Q: What does DFT (PBE) give for the FeCoNi(001) surface [P2/m] (slab thickness = 12.3 Å)?
A: The net moment is 1.7 μB per atom.

Q: What does PBE+D3(BJ) give for a sheet of SbScSe2Te [R3m] (1 layer)?
A: The energy of formation is -0.7 eV per atom.

Q: What does PBE0@PBE give for rutile tin dioxide?
A: The theoretical band gap is 3.4 eV.
As measured, it has a band gap of 3.6 eV (tetragonal).

Task: estimate the DFT (PBE) result for Mg5In [P-62m].
Answer: density of states within about 0.4 eV of the Fermi level 0.386 states/eV per atom

Task: estimate the PBE+D3(BJ) result for the ordered GaTe₀.₅Se₀.₅(112̄0) surface [R3̄m] (slab thickness = 5.9 Å) (remark: doubtful: it includes the strain energy of another functional's geometry).
Answer: surface energy 0.6 J/m²

Task: estimate the PET-MAD-S 1.6 (machine-learned potential) result for lonsdaleite (carbon) [P6₃/mmc].
Answer: volume 6 Å³ per atom
Experiment gives C (P63/mmc) a volume of 5.66 Å³/atom (diffraction).

Task: estimate the DFT (PBEsol) result for a (001) film of HfVGe (about 7 Å thick (on the ordered crystal's own axes), with Pb for the outermost Ge).
Answer: work function 3.9 eV

Q: What does MEAM (force field) give for CSi3 [P3m1]?
A: The volume is 15 Å³ per atom.

Q: What does DFT (PBE) give for vacancy-ordered double perovskite cesium hexachlorotungstate(IV) (remark: doubtful: the average over energy may be far from the value at the Fermi level itself, and can even change the other way)?
A: The density of states within about 0.2 eV of the Fermi level is 1.470 states/eV per atom.

Q: What does DFT (PBEsol) give for a neutral Zr vacancy defect (5-fold site) in Zr₂TaNb₅N₅ [Pmm2] (26-atom cell, μ_i = μ_i(pure element))?
A: The defect formation energy is 3.7 eV.

Task: estimate the DFT (PBE) result for Al₃As₂Bi [I4̄m2] (remark: doubtful: it includes the strain energy of another functional's geometry).
Answer: energy of formation -0.2 eV per atom

Task: estimate the AM05 result for the Y₂AlSnGe₂(100) surface [C2/m] (slab thickness = 20.8 Å) (remark: doubtful: it includes the strain energy of another functional's geometry).
Answer: surface energy 1.2 J/m²

Q: What does DFT (PBEsol) give for a substitutional Ga impurity at the Si site (site 2 of 7) in 21R-silicon carbide (Ga doping level: 14.3%) (remark: doubtful)?
A: The net spin moment of the cell is 0.150 μB and the largest spin moment on one atom is 0.058 μB.

Task: estimate the DFT (PBE) result for ZnCdTi₂O₆ [R3].
Answer: theoretical band gap 3.1 eV

Q: What does rSCAN give for Rh₃Co₂Ni [R32]?
A: The density of states within about 0.4 eV of the Fermi level is 0.924 states/eV per atom, the spin polarisation near the Fermi level is -47.47 % and the largest spin moment on one atom is 2.106 μB.

Task: estimate the DFT (PBE) result for the (100) surface of TeSe [C2] (11.0 Å film).
Answer: mean distance to the nearest neighbour 2.520 Å, distance between the film's outermost nuclei 9.537 Å and shortest distance between two atoms 2.476 Å

Q: What does DFT (PBEsol) give for the (100) surface of Si3C2Ge [I-4m2] (9.8 Å film)?
A: The work function is 4.5 eV.

Task: estimate the HSE06@PBE result for the ordered In₀.₅Al₀.₅N(110) surface [I4̄2d] (slab thickness = 8.3 Å).
Answer: electron affinity 4.1 eV

Q: What does r²SCAN+SOC give for Cu₅AuSn₂ [Amm2]?
A: The density of states within about 0.4 eV of the Fermi level is 0.261 states/eV per atom.

Q: What does DFT-LDA give for the (110) surface of MnFe [Pm-3m] (11.6 Å film) (remark: doubtful)?
A: The theoretical band gap is 0.0 eV.

Task: estimate the PET-OMat-S+D3(BJ) (machine-learned potential) result for Ba substituting for Rb in cubic RbCdF3 [Pm-3m] (1 in 8).
Answer: substitution energy -2.2 eV

Task: estimate the vdW-DF2 result for chromium [Im3̄m].
Answer: density of states within about 0.2 eV of the Fermi level 0.700 states/eV per atom and mean Fermi velocity 5.564 10⁵ m/s

Q: What does DFT (PBEsol) give for the AgAl₃(010) surface [R3̄m] (slab thickness = 7.2 Å)?
A: The work function is 4.2 eV.

Task: estimate the revPBE result for Fe₂Co₃PtNi₂ [R3m].
Answer: density of states within about 0.4 eV of the Fermi level 1.054 states/eV per atom, spin polarisation near the Fermi level -69.06 % and largest spin moment on one atom 2.797 μB

Q: What does DFT (PBE) give for ordered Si₀.₅Ge₀.₂₅Sn₀.₂₅ [P3m1]?
A: The density of states within about 0.4 eV of the Fermi level is 0.082 states/eV per atom.

Task: estimate the optB88-vdW result for body-centered cubic sodium (remark: doubtful).
Answer: density of states within about 0.4 eV of the Fermi level 0.473 states/eV per atom

Q: What does r2SCAN meta-GGA give for the ordered NbAs₀.₅P₀.₅(010) surface [Imm2] (slab thickness = 15.3 Å)?
A: The mean distance to the nearest neighbour is 2.537 Å, the distance between the film's outermost nuclei is 13.87 Å and the shortest distance between two atoms is 2.466 Å.

Task: estimate the DFT (PBEsol) result for the Hf₂N₂O(001) surface [C2/c] (slab thickness = 7.2 Å).
Answer: ionization potential 7.1 eV

Q: What does DFT (PBEsol) give for a substitutional vanadium impurity at the Hf site in Ba₂HfZrO₆ [P4/mmm] (substituted fraction x = 1/4)?
A: The net spin moment of the cell is 1 μB and the largest spin moment on one atom is 0.917 μB.

Q: What does DFT (PBE) give for the TaWMo₂(010) surface [Cmm2] (slab thickness = 6.8 Å)?
A: The mean distance to the nearest neighbour is 2.719 Å, the distance between the film's outermost nuclei is 4.669 Å and the shortest distance between two atoms is 2.676 Å.

Task: estimate the BLYP result for TaNbC2 [C2].
Answer: theoretical band gap 0.0 eV

Task: estimate the DFT-LDA result for the rhombohedral antimony(0001) surface (slab thickness = 11.1 Å).
Answer: theoretical band gap 0.0 eV
In experiments on bulk Sb (amorphous), the band gap is 0.1 eV.